rhombohedral PbSeO3 in R3m
functional: HSE06, on the structure from r2SCAN+rVV10
electronic permittivity in HSE06: 4.18

monoclinic BiNbO4 in P2/c
functional: HSE06, on the structure from r2SCAN+rVV10
electronic permittivity in HSE06: 5.87

orthorhombic TlGdTi2O6 in Pmn21
functional: HSE06, on the structure from r2SCAN
electronic permittivity in HSE06: 6.07

orthorhombic CaTiO3 in Pnma
functional: HSE06, on the structure from r2SCANh
electronic permittivity in HSE06: 5.04
experiment: electronic permittivity 6 (square of refractive index)

orthorhombic La3Ti2Ge2Si2N11 in Pba2
functional: HSE06, on the structure from r2SCAN
electronic permittivity in HSE06: 5.56

LiSr2ScB4O10 in P21/c
functional: HSE06, on the structure from r2SCAN
electronic permittivity in HSE06: 2.89

calciborite (CaB2O4) in Pccn
functional: HSE06, on the structure from r2SCAN
electronic permittivity in HSE06: 2.68

monoclinic Ti6Sn7O26 in P21
functional: HSE06, on the structure from r2SCAN
electronic permittivity in HSE06: 4.63

Cs3LuHf2Ge3TeO16 in Cm
functional: HSE06, on the structure from r2SCANh
electronic permittivity in HSE06: 2.46

TiVO3 in R-3
functional: HSE06, on the structure from r2SCAN+U
electronic permittivity in HSE06: 7.73

rhombohedral GeS in R-3m
functional: HSE06, on the structure from r2SCAN+rVV10
electronic permittivity in HSE06: 11.84
experiment: GeS (Pnma): electronic permittivity 14.8 (along c)

trigonal Rb3Er2Cl9 in P-3m1
functional: HSE06, on the structure from r2SCAN+rVV10
electronic permittivity in HSE06: 2.69

delafossite CuFeO2 in R-3m
functional: HSE06, on the structure from r2SCAN+U
electronic permittivity in HSE06: 6.23

1T-SnS2
functional: HSE06, on the structure from r2SCAN+rVV10
electronic permittivity in HSE06: 6.45
experiment: electronic permittivity 7.6 (in the basal plane)

triclinic CaCd3Ti2Sn2O12 in P1
functional: HSE06, on the structure from HSEsol
electronic permittivity in HSE06: 4.65

rhombohedral Pb4HfS6 in R-3c
functional: HSE06, on the structure from r2SCAN+rVV10
electronic permittivity in HSE06: 10.32